Simulation summary

Br₂K₄Se [#141] | r2SCAN+rVV10 | enthalpy of formation: -1.64 eV atom⁻¹
alpha-As₄S₄, (021)-oriented surface | r2SCAN+rVV10 | surface energy per unit area: 0.16 J/m^2
K3SbSe3 [P213], (100) surface | band alignment in G0W0 (on r2SCAN's bands) (remark: about 0.7 eV more on a face of like energy) | G0W0 ionization potential: 5.47 eV | depth of the G0W0 quasiparticle conduction band edge below the vacuum level: 1.52 eV | depth of the G₀W₀ valence band maximum below the water oxidation level at pH 7: 0.21 eV | limiting driving force for water splitting at pH 7 on the most stable surface (G0W0): 0.21 eV
ZnGa2GeN4 [Pmn21], carriers: holes | HSE06 with spin-orbit coupling where it matters, at 300 K | m*_DOS,h (HSE06): 2.01 m_0
AsCuIn₂Te₂ [#119], (001)-oriented surface | r2SCAN+rVV10 (remark: may be polar) | surface energy per unit area: 0.99 J/m^2
Cu₂GeTe₄Tl₂ [#72] | r2SCAN | enthalpy of formation: -0.17 eV atom⁻¹
CsSe₂Y [#166] | r2SCAN+rVV10 | average volume per atom: 32.0 A^3/atom
Ba₄LaO₅ [#79], (101)-oriented surface | r2SCAN | surface energy per unit area: 0.50 J/m^2
Ca3Ga2Si3O12 [Ia-3d] | r2SCAN+rVV10 | average volume per atom: 10.7 A^3/atom [measured: volume = 10.85 Å³/atom (diffraction)]
NbRuP [Pnma] | r2SCAN+rVV10 | bulk modulus K: 273 GPa
MgO₅V₂ [#59] | r2SCAN+U | largest local moment: 0.72 μB | saturation magnetisation μ_0M_s: 0.00 T | energy advantage of parallel spin alignment over the best alternative arrangement: -7 meV per magnetic atom
CsIr₂O₆ [#227] | r2SCAN | theoretical bandgap energy: 0.00 eV
CuSbP2Te6 [R-3] | r2SCAN | ε_∞ (r2SCAN): 17.15
BiTiNbO6 [Pna21], (110) surface, against: TiO2 | band alignment (HSE06, as a correction to r2SCAN+rVV10) (remark: about 0.7 eV less on a face of like energy) | ΔE_c vs rutile TiO₂ (HSE06, most stable face): 2.30 eV
GaN₃Zr₆ [#11], (20-1)-oriented surface | LDA | surface energy per unit area: 1.69 J/m^2
AgBi₂O₄Rb [#12], (20-1)-oriented surface | r2SCAN+rVV10 | E_vac − E_CBM (semilocal DFT): 1.11 eV | ionization potential (semilocal DFT): 3.26 eV
ZnBeSi2N4 [Pc], (100) surface | r2SCAN+rVV10 | surface energy per unit area: 2.55 J/m^2
DyAsTe [Pnma] | r2SCAN+rVV10 | calculated density: 8.14 g/cm³ | decomposition energy (negative if stable): -62 meV/atom
Ba₂HfO₆Ti [#225] | r2SCAN | static ε_r: 86.3 [measured: BaHf0.5Ti0.5O3 (alloy, amorphous): static permittivity = 18 (film, at 100 kHz, as deposited at 400 C, approximate, capacitance-voltage)]
AgInTe₃Zn [#8], (001)-oriented surface | r2SCAN+rVV10 | surface energy per unit area: 0.47 J/m^2
CuLaOTe [#129] | DD-r2SCANH with spin-orbit coupling | bandgap difference (lowest direct − fundamental, DD-r2SCANH): 0.00 eV
Zr3Al [Pm-3m], (100) surface | r2SCAN (remark: on the Zr side of (100), next to Zr) | E_a(H₂O* dissociation, r2SCAN): 0.16 eV | adsorption energy ΔE_ads of H₂O dissociated into neighboring fragments, calculated with r2SCAN: -3.49 eV | DFT-r2SCAN transition-state energy for bond cleavage in H₂O: -0.705 eV
HfPd [#221] | LDA | enthalpy of formation: -0.63 eV atom⁻¹ [measured: HfPd (Cmcm): formation enthalpy = -134.8 kJ/mol (high-temperature mixing calorimetry at 1400 K)]
CdCsLuTe₃ [#63] | r2SCAN+rVV10 | average volume per atom: 36.1 A^3/atom [measured: volume = 36.40 Å³/atom (293 K, diffraction)]
Na2Pb3Br8 [R-3m], (21-31) surface | r2SCAN+rVV10 | surface energy per unit area: 0.26 J/m^2
Cu15Si4-type Ge₄Li₁₅, (110)-oriented surface | r2SCAN (remark: on the second side of (110), O next to Li, H to Ge) | adsorption energy ΔE_ads of H₂O dissociated into neighboring fragments, calculated with r2SCAN: -2.45 eV
Ho3ScO6 [Ia-3], no spin | r2SCAN | calculated density: 7.59 g/cm³
Hf₁₂N₇Ti [#148] | PBEsol | net magnetization: 0.00 μ_B/atom
CHf₂ [#164], (01-13)-oriented surface | r2SCAN | work function φ: 3.71 eV
K₄O₅Te [#136], (001)-oriented surface | r2SCAN | surface energy per unit area: 0.53 J/m^2
Ge₂SbTe₄ [#12], point defect Sᵢ | r2SCAN+rVV10 (remark: with the framework broken) | S–host binding energy for a single guest atom: -0.28 eV
AlAsSeZn [#160], start: r²SCAN | G0W0@r2SCAN | G0W0-corrected r2SCAN minimum direct band gap: 2.85 eV | energy of the minimum direct gap above E_g in r²SCAN-based G₀W₀: 0.00 eV